Simulation summary

GFN1-xTB (tight binding) gives TaW3S8 (space group Pmm2) (-1% biaxial strain in the (010) plane) an average volume per atom of 16.6 Å3/atom.
LDA gives MoTaS3Se (space group P3m1) an average volume per atom of 18.3 Å3/atom.
Experiment gives unstrained WS2 (P63/mmc) a volume of 17.68 Å³/atom (diffraction). PBE+D3(BJ) predicts that WS2 (tungsten(IV) sulfide) (space group P63/mmc) ((0001)-plane biaxial strain: +0.5%) has an average volume per atom of 17.6 Å3/atom.
MACE-MPA-0 (machine-learned potential) gives Bi2NiSiO6 (space group R3) an average volume per atom of 11.6 Å3/atom.
GGA-PBE predicts that Ge3Si3N8 (space group Pm) (-1% biaxial strain in the (001) plane) has an average volume per atom of 11.6 Å3/atom.
GGA-PBE predicts that ordered Mg0.5Zn0.5Al2Te4 (space group F-43m) has an average volume per atom of 28.8 Å3/atom.
GGA-PBEsol gives FeRbCl3 (space group P63/mmc) ((0001)-plane biaxial strain: +2%) an average volume per atom of 24.9 Å3/atom.
MACE-MPA-0 (machine-learned potential) gives LiFeF3 (space group P213) an average volume per atom of 11.5 Å3/atom.